Calculated properties

Calculations on Ga₅N₃PAs in Imm2, #44 with PBEsol yield a density of states within about 0.2 eV of the Fermi level of 0.074 states/eV per atom, a shear modulus (Hill average) of 63.57 GPa, a Young's modulus (Hill average) of 163.2 GPa, a Poisson's ratio (Hill average) of 0.284, a Vickers hardness (empirical estimate) of 9.599 GPa and a longitudinal speed of sound in a polycrystal of 6.145 km/s.
With HSE06+D3(BJ), we obtain for BiOI (bismuth(III) oxyiodide) in C2/m, #12 a volume of 24.9 Å³ per atom. Measurements on BiOI (P4/nmm) find a volume of 24.16 Å³/atom (diffraction).
Calculations on Ti₄InO₂S in P6̄m2, #187 with PBEsol yield a bulk modulus of 156 GPa.
With r²SCAN+rVV10, we obtain for Ni₃In₂Se₂ in R3̄m, #166 ((112̄0)-plane biaxial strain: -0.75%) a density of states within about 0.2 eV of the Fermi level of 0.496 states/eV per atom, an energy relative to the unstrained cell of 0.896 meV/atom and a mean in-plane stress, positive in tension of -1.136 GPa.
With BEEF-vdW, we obtain for CeCuOSe in P4/nmm, #129 a density of states within about 0.2 eV of the Fermi level of 1.600 states/eV per atom, a spin polarisation near the Fermi level of 99.99 % and a largest spin moment on one atom of 0.963 μB.
Calculations on α′-Ag3In in Pm-3m with r2SCAN yield a lattice constant a of 4.188 Å, a density of 9.908 g/cm³ and a mean distance to the nearest neighbour of 2.962 Å. In the lab, it shows a = 4.144 Å (diffraction).
With PBEsol, we obtain for Cu3AsS4 in I-42m a formation energy of -0.25 eV per atom. When Cu3AsS4 (phase not stated) is measured, the formation enthalpy is -172.2 kJ/mol, or -0.2231 eV/atom (298 K, EMF).
With rev-vdW-DF2, we obtain for Ga₃AlP₂Sb₂ in R3m, #160 (remark: doubtful: it includes the strain energy of another functional's geometry) a formation energy of -0.21 eV per atom.
With HSE06, we obtain for AgSn2 in Fm-3m (+1.6% biaxial strain in the (111) plane, other dimensions held) a lowest optical phonon at the zone centre (negative if imaginary) of 73.84 cm⁻¹.
With M06-HF, we obtain for MgZn₂Te₃ in P3m1, #156 a computed band gap of 7.37 eV.
With PBEsol, we obtain for Hg₃ZnTe₄ in I4̄2m, #121 a volume of 32.7 Å³ per atom.
With PBEsol, we obtain for AgInGa in Ima2, #46 a density of states within about 0.2 eV of the Fermi level of 0.385 states/eV per atom, a shear modulus (Hill average) of 22.04 GPa, a Young's modulus (Hill average) of 60.03 GPa, a Drude plasma energy (mean over directions) of 7.618 eV, a resistivity times mean free path, ρλ (mean over directions) of 9.648 10⁻¹⁶ Ω m² and a Poisson's ratio (Hill average) of 0.362.